First-principles data

ordered Sc0.5In0.5N in R-3m, rhombohedral, biaxial ε_∥ = +2%, (10-10) plane by PET-OMAD-S+D3(BJ) (machine-learned potential) => lowest q = 0 optical phonon frequency ν_opt (minus sign if imaginary) 127.6 1/cm
Ni6GeSi5 in Pmm2, orthorhombic by PET-OMat-S (machine-learned potential) (remark: doubtful: it relaxed to a cell whose proportions differ from the given one's by over 8%) => lowest q = 0 optical phonon frequency ν_opt (minus sign if imaginary) 82.41 1/cm
Ba2Pd4PGe3 in P4mm, tetragonal by PET-OMat-S (machine-learned potential) => B_0 70 GPa
In2AlAs3 in P3m1, trigonal by PBEsol => VRH shear modulus G 30.06 GPa, isotropic Young's modulus in the Voigt–Reuss–Hill (VRH) scheme 77.37 GPa, c11 106.3 GPa, c12 40.33 GPa, c13 34.09 GPa
B6N5As in R32, rhombohedral, under 4.5 GPa pressure by rev-vdW-DF2 => harmonic mean of the directional hole effective masses 0.484 m0
AuCrS2 in P-3m1, trigonal, cell parameters taken from AuCrSe2 by RPBE => DOS within ~0.2 eV of E_F 0.209 states/eV per atom, ⟨v_F⟩ 3.124 10⁵ m/s, spin polarization ratio near the Fermi energy 50.58 %, largest local magnetic moment (spin contribution) 3.043 μ_B
Ru5CuAl6 in Cmmm, orthorhombic, ε = -3.6% along [001], all other strain components zero by PBE => DOS within ~0.4 eV of E_F 0.477 states/eV per atom
BaTi2SnO6 in P4/mmm by MACE-MPA-0+D3(BJ) (machine-learned potential) => lowest q = 0 optical phonon frequency ν_opt (minus sign if imaginary) -171.1 1/cm
TlAlF4 in I4/mcm, tetragonal, biaxial ε_∥ = -0.75%, (110) plane by PBEsol => lattice parameter along the a axis 5.080 Å, c 12.63 Å, mass per unit volume 6.265 g/cm³, average nearest-neighbor distance 1.982 Å, d_min(F–first shell) 1.782 Å, maximum first-shell F–neighbour separation r_max 1.838 Å; vs experimental value: unstrained TlAlF4 (I4/mcm): a = 5.142, c = 12.807 Å (diffraction); unstrained TlAlF4 (tetragonal, P4/mmm): density = 6.09 g/cm³
ordered ZnS0.5Se0.5 in P-4m2, tetragonal by HSE06@PBE => theoretical E_g 2.7 eV
YGa4N5 in R-3m, rhombohedral by SevenNet-0 (machine-learned potential) (remark: without LO-TO splitting) => highest Γ-point phonon frequency 607 1/cm
LiVS2 in C2/m, monoclinic by HSE06 => largest local magnetic moment (spin contribution) 1.759 μ_B